Simulation summary

[r2SCAN] YGa2 (P6/mmm), (10-11) face: specific surface energy = 1.12 J/m2
[r2SCAN] Sc4Sb3Te (Cmmm): density = 5.49 g/cm3, cohesive energy of the solid = 4.45 eV per atom, DOS(EF) = 0.292 per eV per atom
[r2SCAN] LTT La2CoO4: volume = 13.8 Å³/atom [measured: La2CoO4 (Cmce): volume 13.50 Å³/atom (diffraction)]
[r2SCAN] CaWO4 (calcium tungstate) (I41/a): bulk modulus = 85 GPa [measured: bulk modulus 77.28 GPa (tetragonal, 295 K, Hill average of measured adiabatic single-crystal elastic constants)]
[HSE06] CsAsTe2 (P21/c): theoretical smallest direct gap = 1.17 eV, theoretical band gap in the presence of spin-orbit coupling = 1.01 eV
[r2SCAN+rVV10] Ga4SnSb2Se (I-42m): electron density-of-states effective mass = 0.04 m0, valence-band DOS effective mass = 0.47 m0, minimum energy separation to the next conduction band for states near the CBM = 0.64 eV, smallest principal value of the conduction-band effective mass tensor = 0.04 m0, maximum directional electron effective mass = 0.05 m0, energy separation between the CBM and the opposite-spin conduction band edge = 0.00 eV
[r2SCAN] cubic zirconium trialuminide: bulk modulus = 111 GPa
[r2SCAN] FeGeSi30 (P1), (001) face, non-spin-polarized: specific surface energy = 1.45 J/m2
[PBEsol+U+V (U and V by linear response)] tetragonal spinel cobalt manganite, element: Mn: maximum atomic moment m_max within PBEsol+U+V = 3.38 μ_B
[r2SCAN] Ag2SnTe2S (Cc): enthalpy of formation = -0.21 eV per atom
[r2SCAN+U] CuTi2O5 (C2/c): shear modulus = 68 GPa, modulus of elasticity in tension = 180 GPa
[r2SCAN+rVV10] La4Ni2Ru (I-42d): magnetic moment = 0.00 Bohr magnetons per atom
[learned potential, on a structure that it relaxed and DFT didn't] Y3Ir3Al (Cmcm), (001) face: E_ads(H) from an ML potential on its own relaxed geometry without DFT relaxation = -1.23 eV
[r2SCAN] Zn3Se2S (Cc): high-frequency dielectric constant ε∞ (r2SCAN) = 6.08
[r2SCAN+rVV10 (on a learned potential's structures, which DFT didn't relax again where its forces were small, with any size correction from that potential's own relaxations)] ecandrewsite (zinc metatitanate): 3D O vacancy migration barrier = 1.42 eV
[r2SCAN] Sr2AlCrAsO3 (P4/nmm): shear modulus = 63 GPa, modulus of elasticity in tension = 156 GPa
[r2SCAN] Ag2BeGeS4 (I-4), (100) face: specific surface energy = 0.60 J/m2
[r2SCAN] Ga4O2(BO4)(BO3) (Pmn21): magnetic moment = 0.00 Bohr magnetons per atom
[DD-r2SCANH with spin-orbit coupling] Ag2CuPSe4 (I-4): difference between the lowest direct and fundamental band gaps (E_dir − Eg) in DD-r2SCANH = 0.00 eV
[r2SCAN] Li8Nb2O9 (P-1): bulk modulus = 106 GPa
[r2SCAN] UIr2Ge2 (P4/nmm), non-spin-polarized: volume = 17.4 Å³/atom
[HSE06] SmScO3 (samarium scandate) (Ibca) (remark: 4f levels left out): theoretical smallest direct gap = 5.18 eV, theoretical band gap in the presence of spin-orbit coupling = 5.13 eV [measured: SmScO3 (Pnma): band gap 5.55 eV (film, ellipsometry)]
[r2SCAN+rVV10 with independent particles and HSE06's gap] BaC2O2N2 (barium cyanate) (R-3c), gap: HSE06, wavelength: 589, thickness: 500: variation of the optical absorption onset with polarisation = 0.00 eV, absorption coefficient at 589 nm = 0.00 per μm, photovoltaic efficiency limit for an absorber thickness of 500 nm = 0.0 %, electronic contribution to the relative permittivity at the independent-particle level = 3.21, V-number = 37.0
[HSE06] Ga4GeSb2Te (I-4): theoretical smallest direct gap = 1.00 eV